According to r2SCAN meta-GGA, GeNa₂O₆Te (space group P-31c) (T/K = 600) has an a-axis lattice thermal conductivity of a single 100 nm grain of 4.2 W/m·K, a single-grain lattice thermal conductivity κ_l (b axis, 100 nm grain) of 4.2 W/m·K and an intragrain lattice thermal conductivity along c for a grain size of 100 nm of 1.4 W/m·K.
According to r2SCAN meta-GGA, AlSbO₄ (aluminum antimonate) (space group Cmmm) (T/K = 300) has a phonon thermal conductivity along the a axis of 48 W/m·K, a lattice thermal conductivity along the b axis of 28 W/m·K and a lattice thermal conductivity along the c axis of 58 W/m·K.
According to r2SCAN meta-GGA, CuO₆Ru₂ (space group P4₂/mnm) has a phonon band center of 374 1/cm, a θ_D (from mean phonon frequency) of 717 K, a width of the widest forbidden frequency range between phonon bands of 0 1/cm, a zero-point energy of 69.5 meV per atom and a specific isochoric heat capacity c_v at T = 298 K of 0.467 kJ/(kg K).
At the r2SCAN + spin-orbit coupling level, electrons in the conduction band of As₂Cd₂Sr (space group P-3m1) (remark: The undoped crystal's own electrons and holes change the coefficient by 10 μV/K or more up to 10¹⁸ per cm³ at 900 K, and the second set's often at heavier doping and lower temperature too. Those values hang on the gap, and on giving electrons and holes the same relaxation time. r2SCAN usually makes a gap too narrow. HSE06 gives these bands a gap of 0.84 eV) shows a thermopower S with 1e+18 carriers/cm³ at 600 K of -374 uV/K, a thermopower S with 1e+19 carriers/cm³ at 600 K of -214 uV/K and a thermopower S with 1e+20 carriers/cm³ at 600 K of -89 uV/K.
At the r2SCAN+rVV10 and r2SCAN level, BaB2Se4 (space group Cc) (remark: signs depend on the cell's orientation) shows a piezoelectric matrix element e11 (stress-charge form) of -0.05 C/m2, a piezoelectric matrix element e12 (stress-charge form) of -0.28 C/m2, a piezoelectric matrix element e13 (stress-charge form) of 0.00 C/m2, a piezoelectric matrix element e15 (stress-charge form) of 0.20 C/m2, a piezoelectric matrix element e24 (stress-charge form) of -0.07 C/m2 and a piezoelectric matrix element e26 (stress-charge form) of -0.26 C/m2.
According to r2SCAN meta-GGA, Cu6TaVS8 (space group P-4m2) (at 300 K) has a 50% thermal conductivity accumulation frequency of 35 1/cm and a 90% thermal conductivity accumulation frequency of 64 1/cm.
According to HSE06 hybrid DFT, NH₄VO(PO₄)·H₂O (space group P2₁) has an ε_∞ of 2.71, a real part of the refractive index of 1.65, an optical birefringence of 0.099, a reflectivity below the band gap of 0.060 and an electronic dipole polarizability of 11.7 Å³ per formula unit.
According to r2SCAN+rVV10, chalcostibite copper antimony disulfide (space group Pnma) (T/K = 300) has a κ_lat of 3.5 W/m·K, a lattice thermal conductivity κ_l in the absence of isotopic disorder of 3.5 W/m·K, a lattice thermal conductivity at a grain size of 100 nm of 2.0 W/m·K, a lattice thermal diffusivity α_L of 1.9 mm²/s, a heat capacity at constant volume (C_v) of 1.87 MJ/(m³ K) and a heat-capacity-weighted anharmonic linewidth (% of frequency) of 3.5. In the lab, CuSbS2 (Pnma) shows a thermal conductivity of 1.5 W/(m K) (300 K).